Calculated properties

Within PBEsol, LiPt2S3 (space group R-3m) is found to have a calculated widest gap near the Fermi level of 0.756 eV and a calculated gap between filled and empty levels of 0.756 eV. In the lab, Mg2SiO4 (Pnma) shows an optical gap of 8.4 eV (optical absorption and reflectivity). Within r²SCANh, Mg2SiO4 (space group Fd-3m) is found to have a calculated widest gap near the Fermi level of 6.529 eV and a calculated gap between filled and empty levels of 6.529 eV. Within r²SCAN+D3(BJ), the (100) surface of Ga3PAs2 (space group I-4m2) (5.9 Å film) is found to have an electron affinity of 4.88 eV. Within PBE+D3(BJ), a 2D slab of ZrSnS4 (space group P2/m, monoclinic) (2 ML) is found to have an ionization potential of 6.54 eV. In experiments on AgAlSe2 (I-42d), the band gap is 2.55 eV (chalcopyrite). Within HSE06@PBE, chalcopyrite AgAlSe2 (space group I-42d) is found to have a calculated band gap of 2.20 eV. V_O× (next to 2 Zr) in ordered PbZr0.5Ti0.5O3 (space group Cm, monoclinic) (30-atom cell, chemical potentials of the pure elements) was studied in SevenNet-l3i5+D3(BJ) (machine-learned potential) (remark: doubtful), where its formation energy equals 5.33 eV. In4GaAlAsP5 (space group Cm, monoclinic) was studied in PBEsol (remark: doubtful: it includes the strain energy of another functional's geometry), where its formation energy equals -0.27 eV per atom. Ta_Al× (site 2 of 6) in TiTa2NbAl12 (space group Pmmm, orthorhombic) (32-atom simulation cell) was studied in r2SCAN, where its mean outward shift of the defect site's first shell of neighbours equals 0.023 Å and its largest shift of a host atom equals 0.062 Å. A 2D slab of cadmium bromide was studied in PET-OMAD-S (machine-learned potential), where its mean in-plane Young's modulus of the sheet equals 23.70 N/m. ordered Al0.5In0.5P (space group P-4m2, tetragonal) was studied in WC, where its hole mass (harmonic mean over directions) equals 0.238 m_e and its energy of mixing from AlP and InP in the F-43m structure equals 11.43 meV/atom. Within HSE06, a neutral Se-on-S antisite (next to 2 Hf and 1 Sn) in a sheet of Hf3SnSe2S6 (36-atom cell) is found to have a calculated widest gap near the Fermi level of 0.795 eV and a calculated gap between filled and empty levels of 0.795 eV. The (100) surface of ε-Cu3Sn (space group Pmmn) (6.3 Å film) was studied in LDA, where its work function equals 4.88 eV. Within LAK, Bi substituting for Si (site 4 of 4) in TiSiC2 (space group P3m1) (1 in 12) (remark: doubtful: it includes the strain energy of another functional's geometry) is found to have a substitution energy of 4.11 eV. Nb2Mn (space group P-3m1) was studied in SevenNet-0 (machine-learned potential), where its shear modulus (Hill average) equals 27.40 GPa, its Young's modulus (Hill average) equals 77.51 GPa, its elastic constant C11 equals 173.6 GPa, its elastic constant C12 equals 124.8 GPa, its elastic constant C13 equals 137.7 GPa and its elastic constant C33 equals 239.7 GPa. The (10-10) surface of SnPb2Si3Ge6 (space group P31m) (6.2 Å film) was studied in PBEsol, where its work function equals 4.07 eV. ZrTiO4 (space group P21/m) was studied in PBEsol, where its volume equals 11.4 Å³ per atom. Within r²SCAN+D4, v_Ga× in ordered In0.75Ga0.25Se0.75S0.25 (space group P3m1, trigonal) (32-atom cell, chemical potentials of the pure elements) (remark: doubtful: it includes the strain energy of another functional's geometry) is found to have a formation energy of 2.51 eV. As measured, PbTe (Fm-3m) has a smallest direct gap of 0.32 eV (rocksalt, 300 K). Within PBE, rock-salt lead telluride (space group Fm-3m, cubic) is found to have a calculated smallest direct gap of 0.700 eV. the In2NP (11-20) surface (space group P3m1, trigonal) (5.7 Å thin film) was studied in PBE+D3(BJ) (remark: doubtful: it includes the strain energy of another functional's geometry), where its surface energy equals 0.78 J/m². Within HSE06, a (010) slab of Zr3RuW2Si3 (film thickness ca. 12 Å, Miller–Bravais indices {10-10} in the hexagonal parent, Pt substitution at the outermost Si positions) (remark: doubtful: this k-mesh is coarse for a metal) is found to have a work function of 4.22 eV. Within PBEsol, SnSi2Ge3 (space group P3m1, trigonal) is found to have an elastic constant C33 of 145.9 GPa, an elastic constant C44 of 39.83 GPa, a Poisson's ratio (Hill average) of 0.239, a Vickers hardness (empirical estimate) of 6.539 GPa, a longitudinal speed of sound in a polycrystal of 5.244 km/s and a transverse speed of sound in a polycrystal of 3.070 km/s. Within PBE, Cd3SeTe2 (space group P3m1, trigonal) is found to have a calculated band gap of 0.48 eV. Within PBEsol, v_La× in FeB-type lanthanum monosilicide (space group Pnma, orthorhombic) (Si-rich environment, 32 atoms per supercell) is found to have a formation energy of 1.59 eV. Within PBE+D3(BJ), the Ca2SbBr (11-20) surface (space group P-6m2, hexagonal) (7.9 Å thin film) is found to have an electron affinity of 2.70 eV. Within GFN1-xTB (tight binding), InGa5P3SbAs2 (space group Pm, monoclinic) is found to have a bulk modulus of 65 GPa. A neutral Ca vacancy in CaMgH4 (space group P21/m) (24-atom cell, from the pure elements) was studied in WC (remark: doubtful: it includes the strain energy of another functional's geometry), where its formation energy equals 3.64 eV. A 2D slab of SnSeS (space group P1, triclinic) (1L) was studied in PBE+D3(BJ), where its mean distance to the nearest neighbour equals 2.625 Å, its height between the outermost atoms equals 3.245 Å, its lattice constant a equals 6.472 Å and its lattice constant b equals 11.21 Å. V_Si× in rutile-type silica (in-plane strain: +1.2% biaxial, plane: (001), cell size: 24 atoms, μ_Si at the Si-rich limit) was studied in vdW-DF (remark: doubtful: it includes the strain energy of another functional's geometry), where its formation energy equals 12.64 eV. Within PBE+D3(BJ), Pb_Sn (next to 6 Au) in AuCuSn2 (space group P-6m2, hexagonal) (sublattice concentration 1/16) (remark: doubtful) is found to have a density of states within about 0.4 eV of the Fermi level of 0.313 states/eV per atom. Within PBE, Mn substituting for W (site 2 of 3) in WGeSi (space group Amm2) (25% Mn) is found to have a lattice constant a of 9.223 Å, a lattice constant b of 4.619 Å, a lattice constant c of 8.029 Å, a mean distance from the doped site to its 10 nearest neighbours of 2.653 Å and a change in volume per atom of -2.119 %. MnFe6Co (space group Amm2, orthorhombic) was studied in PBEsol, where its density of states within about 0.4 eV of the Fermi level equals 1.022 states/eV per atom, its spin polarisation near the Fermi level equals 33.27 % and its largest spin moment on one atom equals 2.323 μB. A 2D slab of alpha-tin monosulfide (5 ML) was studied in rev-vdW-DF2, where its mean distance to the nearest neighbour equals 2.636 Å, its height between the outermost atoms equals 25.56 Å and its mean spacing of the layers equals 5.663 Å.